DFT results

Crystal & Symmetry & Theory & Result & measured \\
\hline
Dy2SiAt2 & R-3m & r²SCAN+rVV10 shifted to the HSE06 gap & refractive index at 589 nm (across c) 1.92; refractive index at 589 nm (along c) 3.47 & - \\
NH3BH3 (borazane) & Pmn2_1 & r²SCAN+rVV10 shifted to the HSE06 gap & refractive index at 589 nm (along a) 1.58; refractive index at 589 nm (along b) 1.56; refractive index at 589 nm (along c) 1.52 & - \\
Sb2SeS2 & R-3m & r²SCAN+rVV10 shifted to the HSE06 gap & refractive index at 589 nm (across c) 5.98; refractive index at 589 nm (along c) 4.51 & - \\
K3Bi2PuS6 & C2/m & r²SCAN+rVV10 shifted to the HSE06 gap & refractive index at 589 nm (perpendicular to the ab plane) 2.29; refractive index at 589 nm (along a) 2.50; refractive index at 589 nm (along b) 2.51 & - \\
RaPbSn & P3m1 & r²SCAN shifted to the HSE06 gap & refractive index at 589 nm (across c) 4.32; refractive index at 589 nm (along c) 3.55 & - \\
LaFeO4 & I41/amd & r²SCAN+U shifted to the HSE06 gap & refractive index at 589 nm (across c) 3.03; refractive index at 589 nm (along c) 3.44 & - \\
Sm2SCl4 & C2/c & r²SCAN shifted to the HSE06 gap & refractive index at 589 nm (along b) 2.08; refractive index at 589 nm (along a) 2.11; refractive index at 589 nm (perpendicular to the ab plane) 2.15 & - \\
CuSe6Cl2 & P-1 & r²SCAN+rVV10 shifted to the HSE06 gap & refractive index at 589 nm (at 12° from a) 2.23; refractive index at 589 nm (at 13° from b) 2.74; refractive index at 589 nm (at 29° from c) 3.21 & - \\
SrYAuTe3 & Pnma & r²SCAN+rVV10 shifted to the HSE06 gap & refractive index at 589 nm (along a) 3.60; refractive index at 589 nm (along b) 3.41; refractive index at 589 nm (along c) 3.58 & - \\
C13H17BCl2N2 & Cc & r²SCAN+rVV10 shifted to the HSE06 gap & refractive index at 589 nm (along b) 1.69; refractive index at 589 nm (at 29° from a) 1.74; refractive index at 589 nm (at 49° from c) 1.83 & - \\
BaHg2O2Cl2 & P4/mbm & r²SCAN shifted to the HSE06 gap & refractive index at 589 nm (across c) 2.10; refractive index at 589 nm (along c) 2.00 & - \\
Cs2ZnZrS4 & Fddd & r²SCAN+rVV10 shifted to the HSE06 gap & refractive index at 589 nm (along a) 2.18; refractive index at 589 nm (along b) 2.07; refractive index at 589 nm (along c) 2.04 & - \\
IrTlPbH6 & P3m1 & r²SCAN shifted to the HSE06 gap & refractive index at 589 nm (across c) 2.86; refractive index at 589 nm (along c) 2.66 & - \\
sarcopside iron(II) phosphate & - & r²SCAN+U shifted to the HSE06 gap & refractive index at 589 nm (at 40° from a) 1.74; refractive index at 589 nm (along b) 1.77; refractive index at 589 nm (at 39° from c) 1.77 & refractive index 1.675 (sarcopside, at 589 nm, least principal value, natural mineral) \\
C6H4Ag2N4 & P21/c & r²SCAN+rVV10 shifted to the HSE06 gap & refractive index at 589 nm (at 19° from c) 1.92; refractive index at 589 nm (along b) 2.19; refractive index at 589 nm (at 25° from a) 2.29 & - \\
AlTe & P-3m1 & r²SCAN+rVV10 shifted to the HSE06 gap & refractive index at 589 nm (across c) 3.06; refractive index at 589 nm (along c) 2.95 & - \\
Rb2SnAsH & P2_1/m & r²SCAN+rVV10 shifted to the HSE06 gap & refractive index at 589 nm (at 43° from c) 2.37; refractive index at 589 nm (at 31° from a) 2.74; refractive index at 589 nm (along b) 3.44 & - \\
C20H32MnN6O12 & P-1 & r²SCAN+rVV10 shifted to the HSE06 gap & refractive index at 589 nm (at 22° from a) 1.47; refractive index at 589 nm (at 50° from b) 1.66; refractive index at 589 nm (at 45° from c) 1.77 & - \\
V3OF11 & P-1 & r²SCAN+U+rVV10 shifted to the HSE06 gap & refractive index at 589 nm (at 43° from a) 1.66; refractive index at 589 nm (at 42° from b) 1.83; refractive index at 589 nm (nearly perpendicular to the ab plane) 1.89 & - \\
Cs2FeMoS4 & Fddd & r²SCAN+rVV10 shifted to the HSE06 gap & refractive index at 589 nm (along a) 2.21; refractive index at 589 nm (along b) 2.14; refractive index at 589 nm (along c) 2.14 & - \\
HgBeTe2 & Pna2_1 & r²SCAN shifted to the HSE06 gap + spin-orbit coupling & refractive index at 589 nm (along a) 3.33; refractive index at 589 nm (along b) 3.55; refractive index at 589 nm (along c) 3.51 & - \\
Bi2Ga4O9 & Pbam & r²SCAN shifted to the HSE06 gap & refractive index at 589 nm (along a) 2.08; refractive index at 589 nm (along b) 2.09; refractive index at 589 nm (along c) 2.05 & refractive index 2.113 (at 580 nm, middle principal value, prism method) \\
C3H3CuN2 & P2_1/c & r²SCAN+rVV10 shifted to the HSE06 gap & refractive index at 589 nm (nearly perpendicular to the ab plane) 1.72; refractive index at 589 nm (along b) 1.79; refractive index at 589 nm (at 4° from a) 1.92 & - \\
La2AgScTe5 & Cmc2_1 & r²SCAN+rVV10 shifted to the HSE06 gap & refractive index at 589 nm (along a) 3.78; refractive index at 589 nm (along b) 4.26; refractive index at 589 nm (along c) 4.14 & - \\
Ba3As14 & P2_1/c & r²SCAN+rVV10 shifted to the HSE06 gap & refractive index at 589 nm (at 10° from a) 4.03; refractive index at 589 nm (along b) 4.13; refractive index at 589 nm (nearly perpendicular to the ab plane) 4.22 & - \\
Ce5C2Cl9 & P-1 & r²SCAN+U shifted to the HSE06 gap & refractive index at 589 nm (at 27° from a) 2.28; refractive index at 589 nm (at 58° from b) 2.31; refractive index at 589 nm (at 3° from c) 2.60 & - \\
Cs2La2US6 & C2/m & r²SCAN+rVV10 shifted to the HSE06 gap & refractive index at 589 nm (perpendicular to the ab plane) 1.98; refractive index at 589 nm (at 6° from a) 2.12; refractive index at 589 nm (at 6° from b) 2.13 & - \\
AcSiS3 & P2_1/c & r²SCAN+rVV10 shifted to the HSE06 gap & refractive index at 589 nm (nearly perpendicular to the bc plane) 2.44; refractive index at 589 nm (along b) 2.45; refractive index at 589 nm (at 9° from c) 2.48 & - \\
Cm2GeCl2 & P-3m1 & r²SCAN+rVV10 shifted to the HSE06 gap & refractive index at 589 nm (across c) 2.11; refractive index at 589 nm (along c) 3.48 & - \\
Y2Cr4Ga3N3 & C2/c & r²SCAN shifted to the HSE06 gap & refractive index at 589 nm (at 3° from c) 4.08; refractive index at 589 nm (along b) 4.20; refractive index at 589 nm (nearly perpendicular to the bc plane) 4.36 & - \\
Na2Ba4Tc2O11 & Amm2 & r²SCAN shifted to the HSE06 gap & refractive index at 589 nm (along a) 0.80; refractive index at 589 nm (along b) 1.56; refractive index at 589 nm (along c) 1.21 & - \\
C18H18BNO & P-1 & r²SCAN+rVV10 shifted to the HSE06 gap & refractive index at 589 nm (at 32° from b) 1.75; refractive index at 589 nm (at 16° from a) 1.81; refractive index at 589 nm (at 15° from c) 2.01 & - \\